Mo2N3W in P-6m2, #187
functional: LDA
calculated energy gap: 0.00 eV

BiSbSe2Te in R3m, #160
functional: PBE+D3
calculated energy gap: 0.34 eV
experiment: BiSbSe2Te (tetradymite solid solution, R-3m): band gap 0.3 eV (77 K, scanning tunneling spectroscopy)

AsIMg2 in R3m, #160
functional: LDA+SOC
calculated energy gap: 0.54 eV

Co3Ir3MoTi in P-4m2, #115, -1% (001) biaxial strain
functional: GGA-PBEsol
calculated energy gap: 0.00 eV

15R-CSi
functional: optB88-vdW
calculated energy gap: 2.12 eV
experiment: band gap 3.02 eV (15R)

hexagonal BN
functional: PBE0
calculated energy gap: 5.55 eV
experiment: band gap 6.1 eV (h-BN)

TiO2 in Pnma
functional: HSEsol
calculated energy gap: 4.49 eV
experiment: TiO2 (phase not stated): band gap 3.0 eV (298 K)

Hg3S2Te in C2, #5, +3.6% (100) biaxial strain, out-of-plane dimension fixed
functional: HSE
calculated energy gap: 1.40 eV

GaSb in P63mc, #186, at the lattice parameters of InSb
functional: r²SCAN
calculated energy gap: 0.00 eV
experiment: unstrained GaSb (zincblende, F-43m): band gap 0.73 eV (300 K)

BrOV, two-dimensional crystal, uniaxial strain ε_xx = +2%, x ∥ shortest lattice vector
functional: GGA-PBEsol
calculated energy gap: 0.00 eV

Na3PS4 in P-421c, #114, under 1.5 GPa
functional: HSE06@PBE
calculated energy gap: 3.14 eV
experiment: Na3PS4 (P-421c) at ambient pressure: band gap 4.05 eV (powder, UV-vis diffuse reflectance)

ZrO2 in P42/nmc, at 6 GPa
functional: GGA-PBEsol
calculated energy gap: 3.96 eV
experiment: ZrO2 (tetragonal, P42/nmc) at ambient pressure: band gap 5.8 eV

ordered Hf0.25Zr0.25Ti0.5S2 in Cmm2, #35, +2% (001) biaxial strain, out-of-plane dimension fixed
functional: GFN1-xTB (tight binding)
calculated energy gap: 0.31 eV

AlInO3 in R32, #155, +2% (10-10) biaxial strain, out-of-plane dimension fixed
functional: HSE06@PBE
calculated energy gap: 3.91 eV

Cu2CdSnO4 in I4mm, at 15 GPa
functional: rev-vdW-DF2
calculated energy gap: 0.00 eV

Ge2SSe, sheet
functional: LDA
calculated energy gap: 1.00 eV

BiBr6CuK2 in Fm-3m, #225, at the lattice parameters of K2CuBiI6
functional: HSE
calculated energy gap: 1.98 eV

Bi4O12Ti3 in C2/m, #12
functional: r²SCAN
calculated energy gap: 2.16 eV
experiment: Bi4O12Ti3 (phase not stated): band gap 3.1 eV

CrO4V in Cmcm, #63, at the lattice parameters of CrPO4
functional: HSEsol
calculated energy gap: 2.95 eV
experiment: CrO4V (Cmcm): optical gap 2.62 eV (from a Tauc plot for direct transitions, at room temperature, by optical absorption, on a pressed polycrystalline pellet)

CdI2-type Br2Mg
functional: GW (G0W0@PBE)
calculated energy gap: 6.40 eV
experiment: band gap 8.2 eV

AsBrCd2 in R3m, #160, under 2 GPa
functional: r2SCAN+D4
calculated energy gap: 0.00 eV

IrNb3 in Pm-3n, #223
functional: r²SCAN
calculated energy gap: 0.00 eV
experiment: band gap 0 eV (a metal, no gap)

LiInOTe in Pmm2, +1.6% biaxial strain in the (001) plane, other dimensions held
functional: r²SCAN
calculated energy gap: 0.00 eV

W4MoCAs4 in P3m1
functional: LAK
calculated energy gap: 0.00 eV